1. Al2Ta5TiC4 (P3m1), -0.8% uniaxial strain along [11-20]: LDA unit-cell edge length a 3.070 Å, lattice constant c 18.84 Å, crystal density 11.45 g cm⁻³, average nearest-neighbor distance ⟨dNN⟩ 2.256 Å, minimum distance from Ti to its nearest neighbors 2.073 Å, longest center-to-vertex distance in the Ti coordination polyhedron 2.080 Å
2. rock-salt CsF (Fm-3m), at 1 GPa: r²SCAN unit-cell edge length a 5.944 Å, crystal density 4.803 g cm⁻³, average nearest-neighbor distance ⟨dNN⟩ 2.972 Å, minimum distance from Cs to its nearest neighbors 2.972 Å, longest center-to-vertex distance in the Cs coordination polyhedron 2.972 Å, relative volume change -3.450 % [expt.: CsF (Fm-3m) at ambient pressure: density = 4.64 g/cm³ (single crystal); CsF (NaCl structure, Fm-3m) at ambient pressure: a = 6.02 Å (293 K)]
3. GaB3As2Sb2 (P3m1): PBEsol unit-cell edge length a 3.668 Å, lattice constant c 12.29 Å, crystal density 5.747 g cm⁻³, average nearest-neighbor distance ⟨dNN⟩ 2.177 Å, minimum distance from Ga to its nearest neighbors 2.358 Å, longest center-to-vertex distance in the Ga coordination polyhedron 2.620 Å
4. wurtzite cadmium sulfide (P6_3mc): PBE unit-cell edge length a 4.203 Å, lattice constant c 6.840 Å, crystal density 4.584 g cm⁻³, average nearest-neighbor distance ⟨dNN⟩ 2.569 Å [expt.: a = 4.14, c = 6.75 Å (wurtzite), density = 4.82 g/cm³ (hexagonal, 298 K)]
5. InSc3YN5 (Cm): PBEsol unit-cell edge length a 10.78 Å, b-axis lattice constant 3.256 Å, lattice constant c 7.929 Å, crystal density 5.605 g cm⁻³, average nearest-neighbor distance ⟨dNN⟩ 2.244 Å, conventional-cell β 119.5 °
6. SbP4TaO10 (Pc): PBE unit-cell edge length a 7.875 Å, b-axis lattice constant 10.07 Å, lattice constant c 6.765 Å, crystal density 3.956 g cm⁻³, average nearest-neighbor distance ⟨dNN⟩ 1.675 Å, conventional-cell β 113.5 °
7. ordered Ba0.5Sr0.5ZrO3 (Pmm2), -1% uniaxial strain along [100]: PBEsol unit-cell edge length a 4.114 Å, b-axis lattice constant 8.320 Å, lattice constant c 4.185 Å, crystal density 5.835 g cm⁻³, average nearest-neighbor distance ⟨dNN⟩ 2.204 Å, minimum distance from Sr to its nearest neighbors 2.713 Å
8. ordered CoGe0.25Si0.75 (R3), +2% biaxial strain in the (0001) plane: PBEsol unit-cell edge length a 6.397 Å, lattice constant c 7.620 Å, crystal density 7.244 g cm⁻³, average nearest-neighbor distance ⟨dNN⟩ 2.316 Å, minimum distance from Co to its nearest neighbors 2.312 Å, longest center-to-vertex distance in the Co coordination polyhedron 2.803 Å
9. HfSSe (P3m1), -0.5% biaxial strain in the (0001) plane: PBE+D3(BJ) unit-cell edge length a 3.638 Å, lattice constant c 5.936 Å, crystal density 7.067 g cm⁻³, average nearest-neighbor distance ⟨dNN⟩ 2.575 Å, minimum distance from Se to its nearest neighbors 2.664 Å, longest center-to-vertex distance in the Se coordination polyhedron 2.664 Å
10. VNa2Cs2O4 (C2/m): PBE+U unit-cell edge length a 12.03 Å, b-axis lattice constant 5.991 Å, lattice constant c 9.678 Å, conventional-cell β 104.6 °
11. NbPb2ScO6 (Amm2), -1.5% biaxial strain in the (100) plane: PBE unit-cell edge length a 8.194 Å, b-axis lattice constant 5.801 Å, lattice constant c 5.933 Å, crystal density 7.634 g cm⁻³, average nearest-neighbor distance ⟨dNN⟩ 2.044 Å, minimum distance from Sc to its nearest neighbors 2.018 Å
12. AlGaO3 (R3m), -1% biaxial strain in the (0001) plane: PBEsol unit-cell edge length a 3.056 Å, lattice constant c 35.47 Å, crystal density 5.025 g cm⁻³, average nearest-neighbor distance ⟨dNN⟩ 1.893 Å, minimum distance from O to its nearest neighbors 1.765 Å, longest center-to-vertex distance in the O coordination polyhedron 2.072 Å
13. Ni4CoSi10 (I4/mmm), +2% biaxial strain in the (001) plane: PBE unit-cell edge length a 3.912 Å, lattice constant c 26.31 Å, crystal density 4.740 g cm⁻³, average nearest-neighbor distance ⟨dNN⟩ 2.345 Å, minimum distance from Si to its nearest neighbors 2.340 Å, longest center-to-vertex distance in the Si coordination polyhedron 2.766 Å
14. Hf2ZrSr3O9 (P4/mmm), -3% biaxial strain in the (001) plane: PBEsol unit-cell edge length a 3.990 Å, lattice constant c 12.51 Å, crystal density 7.127 g cm⁻³, average nearest-neighbor distance ⟨dNN⟩ 2.177 Å, minimum distance from O to its nearest neighbors 1.995 Å, longest center-to-vertex distance in the O coordination polyhedron 2.099 Å
15. ordered Hf0.25Zr0.25Ti0.5O2 (Pmm2): PBEsol unit-cell edge length a 3.457 Å, b-axis lattice constant 3.493 Å, lattice constant c 10.26 Å, crystal density 6.617 g cm⁻³, average nearest-neighbor distance ⟨dNN⟩ 1.980 Å
16. NiLi4TeO6 (C2): PBE+U unit-cell edge length a 5.203 Å, b-axis lattice constant 8.965 Å, lattice constant c 5.179 Å, conventional-cell β 110.1 °
17. Ge4S2SeTe (Pm), +2% biaxial strain in the (001) plane: rev-vdW-DF2 unit-cell edge length a 4.549 Å, b-axis lattice constant 3.951 Å, lattice constant c 10.80 Å, crystal density 4.800 g cm⁻³, average nearest-neighbor distance ⟨dNN⟩ 2.514 Å, minimum distance from S to its nearest neighbors 2.419 Å
18. GeSb2S4 (R3m), -0.5% uniaxial strain along [0001]: r2SCAN+rVV10 unit-cell edge length a 3.839 Å, lattice constant c 38.21 Å, crystal density 4.540 g cm⁻³, average nearest-neighbor distance ⟨dNN⟩ 2.640 Å, minimum distance from Sb to its nearest neighbors 2.642 Å, longest center-to-vertex distance in the Sb coordination polyhedron 2.897 Å
19. ordered CdSe0.25Te0.75 (R3m), +3% biaxial strain in the (10-10) plane: PBEsol unit-cell edge length a 4.457 Å, lattice constant c 45.58 Å, crystal density 5.629 g cm⁻³, average nearest-neighbor distance ⟨dNN⟩ 2.763 Å, minimum distance from Cd to its nearest neighbors 2.673 Å, longest center-to-vertex distance in the Cd coordination polyhedron 2.859 Å
20. rock-salt lead telluride: LDA unit-cell edge length a 6.390 Å, crystal density 8.524 g cm⁻³, average nearest-neighbor distance ⟨dNN⟩ 3.195 Å, minimum distance from Te to its nearest neighbors 3.195 Å, longest center-to-vertex distance in the Te coordination polyhedron 3.195 Å [expt.: a = 6.462 Å (298 K), density = 8.2459 g/cm³ (altaite, 298 K, X-ray)]
21. LiAgSb2Br12 (R-3m), at 5 GPa: PBEsol unit-cell edge length a 7.109 Å, lattice constant c 35.15 Å, crystal density 4.265 g cm⁻³, average nearest-neighbor distance ⟨dNN⟩ 2.506 Å, d_avg (Br site to first-shell neighbours) 2.512 Å
22. GaB3N2As2 (Pmm2), at 4 GPa: rev-vdW-DF2 unit-cell edge length a 3.166 Å, b-axis lattice constant 5.909 Å, lattice constant c 5.486 Å, crystal density 4.531 g cm⁻³, average nearest-neighbor distance ⟨dNN⟩ 1.628 Å, average distance from the Ga site to its 2 nearest neighbors 1.806 Å
23. ordered Rb1.5K1.5AuO (P-4m2), +2.4% uniaxial strain along [110]: PBE unit-cell edge length a 5.521 Å, lattice constant c 10.90 Å, crystal density 3.999 g cm⁻³, average nearest-neighbor distance ⟨dNN⟩ 2.943 Å, minimum distance from K to its nearest neighbors 2.640 Å, longest center-to-vertex distance in the K coordination polyhedron 2.760 Å
24. Al2Y5LaO12 (Cm): r²SCAN unit-cell edge length a 11.24 Å, b-axis lattice constant 8.844 Å, lattice constant c 5.407 Å, crystal density 5.123 g cm⁻³, average nearest-neighbor distance ⟨dNN⟩ 1.995 Å, conventional-cell β 90.38 °
25. VLaGe3 (P6_3/mmc): PBE unit-cell edge length a 6.309 Å, lattice constant c 5.669 Å [expt.: a = 6.259, c = 5.699 Å (polycrystal, powder X-ray diffraction)]
26. Pb6SSe5 (C2/m), at 4 GPa: PBE unit-cell edge length a 7.396 Å, b-axis lattice constant 12.81 Å, lattice constant c 7.395 Å, crystal density 8.395 g cm⁻³, average nearest-neighbor distance ⟨dNN⟩ 2.987 Å, minimum distance from S to its nearest neighbors 2.964 Å
27. ordered NbAs0.25P0.75 (Cm), +1.6% biaxial strain in the (100) plane: PBE unit-cell edge length a 11.84 Å, b-axis lattice constant 3.415 Å, lattice constant c 6.898 Å, crystal density 6.715 g cm⁻³, average nearest-neighbor distance ⟨dNN⟩ 2.561 Å, minimum distance from P to its nearest neighbors 2.547 Å
28. zinc sulfide (ZnS) (P3m1), -1% biaxial strain in the (0001) plane: PBEsol unit-cell edge length a 3.750 Å, lattice constant c 43.64 Å, crystal density 4.263 g cm⁻³, average nearest-neighbor distance ⟨dNN⟩ 2.308 Å, minimum distance from Zn to its nearest neighbors 2.308 Å, longest center-to-vertex distance in the Zn coordination polyhedron 2.320 Å [expt.: unstrained ZnS (α, hexagonal, P63mc): density = 3.98 g/cm³]
29. layered perovskite Sr2MoO4 (I4/mmm): PBEsol unit-cell edge length a 3.875 Å, lattice constant c 12.80 Å, crystal density 5.790 g cm⁻³, average nearest-neighbor distance ⟨dNN⟩ 2.115 Å, minimum distance from Mo to its nearest neighbors 1.938 Å, longest center-to-vertex distance in the Mo coordination polyhedron 2.096 Å [expt.: a = 3.917, c = 12.859 Å (K2NiF4 type, tetragonal, powder X-ray diffraction)]
30. VBaO2S (Pmm2): PBEsol unit-cell edge length a 3.737 Å, b-axis lattice constant 4.494 Å, lattice constant c 5.041 Å, crystal density 4.948 g cm⁻³, average nearest-neighbor distance ⟨dNN⟩ 2.125 Å, minimum distance from S to its nearest neighbors 2.342 Å
31. Ta2Pt3Se8 (Pbam): PBEsol unit-cell edge length a 10.85 Å, b-axis lattice constant 15.03 Å, lattice constant c 3.555 Å, crystal density 9.045 g cm⁻³, average nearest-neighbor distance ⟨dNN⟩ 2.474 Å, minimum distance from Pt to its nearest neighbors 2.430 Å
32. ordered W0.5Mo0.5S2 (C2/m), at 6 GPa: PBE+D3(BJ) unit-cell edge length a 23.65 Å, b-axis lattice constant 3.105 Å, lattice constant c 5.378 Å, crystal density 7.048 g cm⁻³, average nearest-neighbor distance ⟨dNN⟩ 2.385 Å, minimum distance from W to its nearest neighbors 2.383 Å